DFT results

vdW-DF-cx predicts that fcc copper ((001) plane strained biaxially by -2.4%, remaining dimensions unchanged) has a mean density of states in a window of roughly ±0.2 eV centred on E_F of 0.278 states/eV per atom, a mean carrier speed at the Fermi energy of 11.47 10⁵ m/s, a Drude plasma energy ħω_p averaged over directions of 9.486 eV, a Drude ħω_p (ab-plane component) of 9.480 eV, a ħω_p,c of 9.499 eV and a mean ρ_0 × λ over crystal directions of 6.323 10⁻¹⁶ Ω m². Experimentally, unstrained Cu (Fm-3m) has a plasma energy of 8.4 eV (300 K, infrared Drude fit), a plasma energy of 9.3 eV (optical constants) and a plasma energy of 8.8 eV (Drude fit to optical data).